We ran DFT (PBEsol) on a (001)-oriented clinopyroxene MgGeO3 surface (10.2 Å film) and found that its calculated minimum vertical band gap is 2.647 eV. Experimentally, bulk MgGeO3 (Pbca) has an optical gap of 5.68 eV (polycrystal, 295 K, diffuse reflectance). When Pt2SSe2Te [Cm] is calculated with PET-MAD-S 1.6 (machine-learned potential), the B0 is 39 GPa. We ran r2SCAN meta-GGA on a (010)-oriented TaIrSi surface [Pnma, orthorhombic] (5.7 Å film) (remark: doubtful: it includes the strain energy of another functional's geometry) and found that its surface energy is 2.99 J/m2. When a (100)-oriented IrPdGe surface [P4/nmm, tetragonal] (7.8 Å film) is calculated with DFT (PBEsol), the E_vac − EF is 4.96 eV. We ran DFT-LDA on HfCl4 [P2/c, monoclinic] (remark: doubtful: it includes the strain energy of another functional's geometry) and found that its heat of formation is -2.03 eV atom⁻¹. Experimentally, it has a formation enthalpy of -237 kcal/mol (298 K). We ran DFT-LDA on GeBiSbTe4 [R3m, rhombohedral] (remark: without LO-TO splitting) and found that its maximum zone-center phonon frequency (no LO-TO splitting) is 168 cm⁻¹. When an O substitutional on C (O_{C}) in Si3C [P-4m2, tetragonal] (1 in 8) is calculated with r2SCAN meta-GGA, the substitution energy is -3.47 eV. We ran PET-MAD-S 1.6 (machine-learned potential) on ScInN2 [P3m1] and found that its B0 is 133 GPa. When CuAl2-type Zr2Ni is calculated with DFT-LDA, the electronic DOS in a window of about ±0.4 eV centered on the Fermi energy is 1.170 states/eV per atom. We ran MACE-MPA-0 (machine-learned potential) on a nanosheet of Sn2GeTeSe5 and found that its alloy formation energy referenced to the corresponding Sn2GeSe6 and Sn2GeTe6 sheets is 5.132 meV/atom. We ran PBE+D3(BJ) on N substituting for Se (site 2 of 2) in WMo3S6Se2 [P3m1] (16.7% N) and found that its lattice constant a is 3.169 Å, its unit-cell parameter c is 24.42 Å, its mean dopant-site bond length (CN = 3) is 1.993 Å and its ΔV/V (per-atom volumes) is -1.166 %. When a (100)-oriented SnSi2CGe2 surface [Imm2, orthorhombic] (5.6 Å film) is calculated with DFT-LDA, the electronic DOS in a window of about ±0.2 eV centered on the Fermi energy is 0.313 states/eV per atom. We ran PET-OMat-S+D3(BJ) (machine-learned potential) on a S substitutional on N (S_{N}) (site 2 of 4) in ordered Si0.5Ge1.5N2O [P1, triclinic] (1 in 12) and found that its substitution energy is 1.91 eV. When Cu2Al3 [P-3m1, trigonal] is calculated with DFT (PBE), the lattice constant a is 4.144 Å and the unit-cell parameter c is 5.045 Å. In the lab, Cu2Al3 (P-3m1) shows a = 4.106, c = 5.094 Å (powder). We ran PBE+D3(BJ) on a Cl substitutional on S (Cl_{S}) (site 5 of 8) in ordered TiW0.5Mo0.5S4 [P3m1, trigonal] (1 in 24) and found that its lattice constant a is 3.218 Å, its unit-cell parameter c is 23.62 Å, its mean dopant-site bond length (CN = 3) is 2.504 Å and its ΔV/V (per-atom volumes) is -0.672 %. When a (110)-oriented rock salt ZnO surface [Fm-3m, cubic] (9.1 Å film) is calculated with DFT (PBEsol), the surface energy is 1.63 J/m2.